DFT results

Formula	Space group	Case	Theory	Remark	Result	measured
ordered SnS$_{0.5}$Se$_{1.5}$	P3m1, #156	-	B3LYP	-	calculated minimum direct band gap 2.049 eV	-
MgCd$_2$O$_3$	Cmc2$_1$, #36	-	PBE+D3(BJ)	doubtful: it includes the strain energy of another functional's geometry	enthalpy of formation -1.53 eV per atom	-
Sc$_5$AlN$_6$	C2/m, #12	-	PET-MAD-S 1.6+D3(BJ) (machine-learned potential)	without LO-TO splitting	ω$_{max}$(Γ) 717 cm-1	-
BN	Fmm2, #42	+1% [010] uniaxial strain	TASK	-	calculated minimum direct band gap 6.101 eV	BN (hexagonal (layered), P63/mmc): smallest direct gap = 6.42 eV (film, 300 K, photocurrent excitation spectroscopy)
Sc$_2$CO	R$\bar{3}$m, #166	-	MACE-MPA-0 (machine-learned potential)	-	volume per atom 12.1 A^3/atom	-
MnS	P6$_3$/mmc, #194	-	DFT (r2SCAN)	-	maximum local spin moment 4.231 Bohr magnetons	MnS (α, Fm-3m): ordered moment = 5 μB (for Mn, 4.2 K)
CdSnO$_3$	R32, #155	-	DFT-PBEsol	doubtful	directional harmonic mean hole mass ⟨1/m$_h$*⟩⁻¹ 1.682 mₑ	-
MoB$_2$	P6$_3$/mmc, #194	pressurized to 4 GPa	rSCAN	-	DOS within ~0.4 eV of E$_F$ 0.264 states/eV per atom	-
CuCl	-	sheet	PET-OMat-S (machine-learned potential)	without LO-TO splitting	ω$_{max}$(Γ) 209 cm-1	-
Zn$_5$S$_2$SeTe$_2$	I$\bar{4}$m2, #119	-	DFT (LDA)	-	volume per atom 22.2 A^3/atom	-
ordered NiSe$_{0.5}$Te$_{0.5}$	-	sheet	DFT-PBEsol	doubtful	electron work function 4.92 eV	-
YInGa2N4	Pmmm	at 15 GPa	PW91	doubtful	DOS within ~0.2 eV of E$_F$ 0.096 states/eV per atom	-